{"compound": "NbTi2CN2", "space_group": "No. 71", "method": "WC", "average DOS within approximately ±0.2 eV of the Fermi level [states/eV per atom]": 0.362}
{"compound": "W3MoO12", "space_group": "I4mm", "system": "+1.2% biaxial strain in the (001) plane", "method": "SevenNet-l3i5 (machine-learned potential)", "volume per atom [A^3/atom]": 14.7}
{"compound": "Cr2MnO4", "space_group": "No. 227", "experiment": "volume = 10.72 Å³/atom (diffraction)", "method": "DFT-PBEsol", "remark": "not the ground state", "volume per atom [A^3/atom]": 10.6}
{"compound": "cotunnite-type CaH2", "space_group": "Pnma", "system": "-1.6% biaxial strain in the (010) plane", "method": "WC", "computed Eg (direct) [eV]": 3.612}
{"compound": "Li4NCl", "space_group": "R-3m", "method": "DFT-PBE", "ΔHf [eV atom⁻¹]": -0.87}
{"compound": "BaTi3O6", "space_group": "P4/mmm", "method": "DFT-PBEsol", "average DOS within approximately ±0.2 eV of the Fermi level [states/eV per atom]": 0.425, "spin polarisation of the electronic states near the Fermi level [%]": 61.62}
{"compound": "MoWS2Se2", "space_group": "No. 6", "method": "SevenNet-l3i5+D3(BJ) (machine-learned potential)", "Hill-averaged shear modulus GH [GPa]": 30.52, "isotropic Young's modulus in the Voigt–Reuss–Hill (VRH) scheme [GPa]": 78.64, "νH": 0.288}
{"compound": "CsBa2PI2", "space_group": "P-6m2", "method": "DFT (LDA)", "remark": "without LO-TO splitting", "highest optical phonon frequency at Γ [cm⁻¹]": 228}